Task: estimate the HSE result for Ga substituting for Hg (site 1 of 2) in MgCd3Hg2S6 in Cm (1 in 6).
Answer: calculated widest DOS gap near the Fermi level EF 1.598 eV and calculated occupied-unoccupied gap 0.000 eV

Task: estimate the PBEsol+D3(BJ) result for a neutral As vacancy in K3Au3As2 in R-3m (32-atom cell).
Answer: calculated widest DOS gap near the Fermi level EF 0.992 eV and calculated occupied-unoccupied gap 0.000 eV

Q: What does sX-LDA give for In₂GaN₃ in C222₁?
A: The calculated widest DOS gap near the Fermi level EF is 0.739 eV and the calculated occupied-unoccupied gap is 0.739 eV.

Task: estimate the rev-vdW-DF2 result for a N-on-O substitution (N_O) (site 1 of 24) in K₄H₄Se₂Mo₅O₂₃ in C2 (on 1 of 46 sublattice sites).
Answer: calculated widest DOS gap near the Fermi level EF 1.562 eV and calculated occupied-unoccupied gap 1.562 eV

Q: What does r²SCANh give for InAl₂As₂Sb in I4̄m2?
A: The calculated widest DOS gap near the Fermi level EF is 1.610 eV and the calculated occupied-unoccupied gap is 1.610 eV.

Task: estimate the HSE result for ordered Ge₁.₅Si₁.₅C₄ in R3m.
Answer: calculated widest DOS gap near the Fermi level EF 1.471 eV and calculated occupied-unoccupied gap 1.471 eV

Task: estimate the r²SCAN-L result for the neutral Zr vacancy (V_Zr) in ordered Zr₀.₅Ti₀.₅O₂ in I4₁md (supercell of 36 atoms) (remark: doubtful: the moment doesn't fit the electron count, so bands are partly filled on this k-mesh).
Answer: calculated widest DOS gap near the Fermi level EF 1.747 eV and calculated occupied-unoccupied gap 0.000 eV
As measured, undoped Zr0.5Ti0.5O2 (alloy, Pbcn) has a band gap of 3.65 eV (diffuse reflectance at room temperature).

Task: estimate the HSE result for the neutral O vacancy (V_O) (site 1 of 2) in LuSi₂NbO₈ in I4̄ (supercell of 60 atoms).
Answer: calculated widest DOS gap near the Fermi level EF 2.163 eV and calculated occupied-unoccupied gap 1.996 eV

Task: estimate the GGA-PBEsol result for an isolated sheet of YPSe₄.
Answer: calculated widest DOS gap near the Fermi level EF 1.395 eV and calculated occupied-unoccupied gap 1.395 eV

Task: estimate the HSE result for Cd substituting for Ga (site 4 of 5) in Ga5AlNP5 in Pm (1 in 10) (remark: doubtful: the k-mesh, or the interpolation on it, may be too coarse).
Answer: calculated widest DOS gap near the Fermi level EF 0.591 eV

Q: What does GGA-PBEsol give for a Br-on-S substitution (Br_S) (site 5 of 5) in Pb₂Sn₂HgS₅ in Cm (on 1 of 15 sublattice sites)?
A: The calculated widest DOS gap near the Fermi level EF is 0.475 eV and the calculated occupied-unoccupied gap is 0.000 eV.

Q: What does GGA-PBEsol give for a neutral Te-on-Ag antisite in RbAg3Te2 in P-3m1 (36-atom cell)?
A: The calculated widest DOS gap near the Fermi level EF is 1.397 eV and the calculated occupied-unoccupied gap is 0.000 eV.